Simulation summary

intermetallic Ta2Nb7 (C2/m), -2% biaxial strain parallel to (100); HSE12s; atomic volume: 18 Å3/atom
In2Al2As3Sb (R3m); HISS; calculated E_g (direct): 0.674 eV; harmonic mean of the directional hole effective masses: 0.193 mₑ
strontium orthosilicate (I4/mmm); rigid-ion Morse (force field); B_0: 132 GPa
AgCdAsS4 (I-4); GGA-PBEsol; C33: 39.94 GPa; C44: 20.33 GPa; ν_VRH: 0.278; longitudinal sound velocity v_l (polycrystalline): 3.597 km s⁻¹; S-wave velocity of the polycrystalline material: 1.996 km s⁻¹; Θ_D (elastic): 236.4 K
cadmium mercury zinc telluride (Cd2HgZnTe4) (R3m); HSE (remark: doubtful: it includes the strain energy of another functional's geometry); formation energy from the elements: -0.5 eV atom⁻¹
BaSrMgTe3 (Cmcm); GGA-PBEsol; formation energy from the elements: -1.4 eV atom⁻¹
rutile tin dioxide (P42/mnm), [100], [001] shear strain component = +4.5%; r²SCAN; calculated E_g: 1.7 eV; vs experimental value: SnO2 (P42/mnm): band gap 3.5 eV (n-type electrode)
barium vanadium oxide (Ba2V3O9) (P21), +2.25% strain along [001], no Poisson relaxation; r²SCAN (remark: without LO-TO splitting); ω_max(Γ): 947 1/cm
BeZnTe2 (P-4m2), -1.6% uniaxial strain along [110]; r²SCAN; mean transverse strain ε_trans: 0.532 %
intermetallic NbFePt2 (P4/mmm), constrained to the NbZnPt2 lattice; r²SCAN; mean density of states in a window of roughly ±0.2 eV centred on E_F: 0.858 states/eV per atom; mean Fermi speed: 2.965 10⁵ m/s; spin polarisation in the vicinity of the Fermi level: 3.15 %; largest single-site spin moment (m_max): 2.959 μB
B2 CoGa (Pm-3m), under 9 GPa; r²SCAN; unit-cell parameter a: 2.805 Å; crystallographic density D_x: 9.676 g/cm3; ⟨d_NN⟩: 2.430 Å; minimum first-shell coordination distance d_min of Co: 2.430 Å; distance from Co to its farthest first-shell neighbor: 2.430 Å; relative change in volume ΔV/V_0: -3.995 %; vs experimental value: CoGa (Pm-3m) at ambient pressure: a = 2.878 Å (diffraction)
TaNb3P3N (Cm); HSE; calculated E_g: 0.0 eV